Computed values

Formula; Symmetry; Theory; Atomic volume [A^3/atom]; measured
V8MnAl; P4/m; r2SCAN; 13.7; -
ordered Hf0.5Ti0.5Si2; Amm2; r2SCAN; 15.2; -
MgIn2Se4; I-4; r²SCAN+rVV10; 28.1; -
KHf4Cu2Si4P2Se2F; I4/mmm; r²SCAN+rVV10; 17.7; -
SrRhGe3; Cmmm; r2SCAN; 21.2; -
CsMgTeBr; P-42m; r²SCAN+rVV10; 37.9; -
Pd3Au3Zn2Al4; P-3m1; r2SCAN; 14.9; -
Lu3Co2Si3; Cmcm; r2SCAN; 17.0; -
TlHfF7; P21; r2SCAN; 14.8; -
KMo6O12; I4/m; HSE06; 11.8; -
V2W3O12; Cmm2; r2SCAN; 11.3; -
TiGe6NbMoF24; P-1; r²SCAN+U+rVV10; 14.4; -
CuAu-ordered AISe; P-4m2; r²SCAN+rVV10; 27.5; AgInSe2 (I-42d): volume = 27.27 Å³/atom (diffraction)
Cr8Mn; I4/mmm; r2SCAN; 13.1; -
Zr6Pb3C4; P-6m2; PBEsol; 17.4; -
Li2CdSiSe4; Pnma; r2SCAN; 24.8; -
PbSn3Nb4O12F4; P-1; r²SCAN+rVV10; 13.9; -
Si4N5; R-3; r2SCAN; 11.5; -
CePt3; Pm-3m; r2SCAN; 17.8; -
Mg2RhCuSb2; I-42d; r²SCAN+rVV10; 19.6; -
Li3Mn2N2; Pmma; r2SCAN; 12.1; -
K2CdThS4; P2/m; r2SCAN; 26.6; -
LiLa2BiO6; P21/c; HSE06; 13.7; -
Rb2B3C22; P-62m; r2SCAN; 14.9; -